Simulation summary

compound, symmetry, system, method, computed lowest direct bandgap [eV], lab value
WMoSe4, "P-6m2, hexagonal", -, GLLB-SC, 1.645, "WMoSe4 (alloy, P63/mmc): smallest direct gap 1.56 eV (optical absorption at room temperature)"
tantala (Ta2O5), "Pmmn, orthorhombic", "-2.25% uniaxial deformation along [010], cell otherwise fixed", PBE, 3.097, "unstrained Ta2O5 (Amm2): band gap 4.0 eV (powder, diffuse reflectance)"
BN, Fm-3m, -, vdW-DF-cx, 5.822, "BN (hexagonal (h-BN), P63/mmc): smallest direct gap 6.4 eV (film, 300 K, photocurrent spectroscopy)"
Mg7ZnO8, "Cmmm, orthorhombic", -, PBE+U, 3.913, -